Computed values

r2SCAN+rVV10 run on tetragonal Ag4TiS4 [I-42m] finished: volume per atom = 20 Å3/atom
r2SCAN+rVV10 run on tetragonal Ba2Nb4O7 [I4/mmm] finished: volume per atom = 14 Å3/atom
r²SCAN run on orthorhombic silver sulphate finished: volume per atom = 14 Å3/atom; vs experiment: volume = 13.40 Å³/atom (diffraction)
r²SCAN run on monoclinic ZnB2O4 (zinc metaborate) [Pc] finished: volume per atom = 8 Å3/atom